## Li3CeSb2 (space group P-3m1, trigonal)
WC results
average volume per atom: 21.7 Å^3/atom

## HgWO4 (space group C2/c, monoclinic)
PBEsol results
remark: doubtful: two programs disagree under PBEsol
E − E(I41/a): -40.54 meV atom⁻¹

## α-Li3N
r2SCAN results
unit-cell edge length a: 3.610 angstrom
cell parameter along the c axis: 3.856 angstrom
density: 1.329 g/cm3
average nearest-neighbor distance ⟨d_NN⟩: 2.006 angstrom
shortest Li–X distance (X in the first shell): 1.928 angstrom
distance from Li to its farthest first-shell neighbor: 2.084 angstrom
expt.: a = 3.665, c = 3.89 Å (Li3N type, hP4), density = 1.27 g/cm³ (hexagonal, 298 K)

## V5InC2 (space group Immm, orthorhombic)
PET-OMat-S (machine-learned potential) results
average volume per atom: 12.3 Å^3/atom

## TaNb2S3Se3 (space group P3m1, trigonal)
HSE06+D3(BJ) results
remark: doubtful: it includes the strain energy of another functional's geometry
enthalpy of formation: -1.04 eV atom⁻¹

## TaFe6Cd (space group P4/mmm, tetragonal)
PET-OMat-S (machine-learned potential) results
remark: without LO-TO splitting
highest phonon wavenumber at q = 0 (without LO–TO splitting): 276 cm-1

## TiCo6Si5 (space group Cmmm, orthorhombic), under 6 GPa pressure
HSE06 results
average volume per atom: 10.6 Å^3/atom

## Ca2AgPd3Al4 (space group P-4m2), on the lattice of Sr2AgPd3Al4
revTPSS results
density of states within about 0.2 eV of the Fermi energy: 0.506 states/eV per atom

## BaYPd4 (space group F-43m, cubic)
r2SCAN results
computed VBM–CBM gap: 0.00 eV

## LaY2Sc3O9 (space group Cm)
MACE-MPA-0 (machine-learned potential) results
enthalpy of formation: -3.57 eV atom⁻¹

## C5H5NO3 (space group Pnma, orthorhombic), under 1 GPa pressure
SevenNet-0+D3(BJ) (machine-learned potential) results
average volume per atom: 9.0 Å^3/atom
expt.: C5H5NO3 (Pnma) at ambient pressure: volume = 10.29 Å³/atom (293 K, diffraction)

## ZrMnGaC (space group P-6m2, hexagonal)
TM results
density of states within about 0.2 eV of the Fermi energy: 0.512 states/eV per atom
spin polarization around the Fermi energy: -24.73 %
highest spin moment of any atom: 1.582 Bohr magnetons

## In2Al6Sb5As3 (space group P3m1, trigonal)
rSCAN results
remark: doubtful: the gap is so narrow that the bands may be crossed or inverted
computed lowest direct bandgap: 0.119 eV

## Hf4ZrS8Te2 (space group C2/m)
optB88-vdW results
density of states within about 0.4 eV of the Fermi energy: 0.184 states/eV per atom

## HfCuSiAs (space group P4/nmm, tetragonal), +1.5% shear, axes [001] and [100]
r2SCAN results
computed VBM–CBM gap: 0.00 eV

## CoZn6Pd (space group P4/mmm, tetragonal)
PBEsol results
density of states within about 0.2 eV of the Fermi energy: 0.503 states/eV per atom

## ZnMnPd6 (space group P4/mmm, tetragonal)
PBEsol+DMFT results
highest long-lived on-site d-electron moment in the paramagnetic (PM) phase: 4.066 Bohr magnetons
instantaneous d-shell moment (maximum over sites): 4.150 Bohr magnetons

## AgVO3 (space group C2/m, monoclinic)
PBEsol results
absorption edge at α = 10 μm⁻¹: 2.079 eV
extinction coefficient k at 589 nm: 0.527
n(193 nm): 1.620

## Ho2CN2O2 (space group P-3m1, trigonal)
rVV10+U+SOC results
highest spin moment of any atom: 3.838 Bohr magnetons
magnitude of the largest atomic orbital magnetic moment: 2.134 Bohr magnetons

## Ta3Co5 (space group Cmmm, orthorhombic), -3.6% uniaxial deformation along [010]
r2SCAN results
unit-cell edge length a: 6.992 angstrom
unit cell dimension b: 7.514 angstrom
cell parameter along the c axis: 3.890 angstrom
density: 13.61 g/cm3
average nearest-neighbor distance ⟨d_NN⟩: 2.510 angstrom
shortest Co–X distance (X in the first shell): 2.483 angstrom

## Ga4Al4Sb5As3 (space group P3m1)
HSE06 results
computed VBM–CBM gap: 0.20 eV

## C6H4Br2O2S (space group Pc), -1% biaxial strain in the (001) plane
DD-r2SCANH results
computed VBM–CBM gap: 5.52 eV

## KYIn2Cl6 (space group R3, rhombohedral), R3 site ordering, fraction of unlike pairs = 70%
PBEsol results
remark: doubtful: it relaxed to a cell whose proportions differ from the given one's by over 8%
average volume per atom: 31.7 Å^3/atom

## Ge2SiN4 (space group I-42d, tetragonal)
HSE06 results
absorption edge at α = 10 μm⁻¹: 6.000 eV
reflectance R at λ = 589 nm: 12.84 %
n(589 nm): 2.117
extinction coefficient k at 589 nm: 0.000
n(193 nm): 2.644
extinction coefficient k at 193 nm: 0.246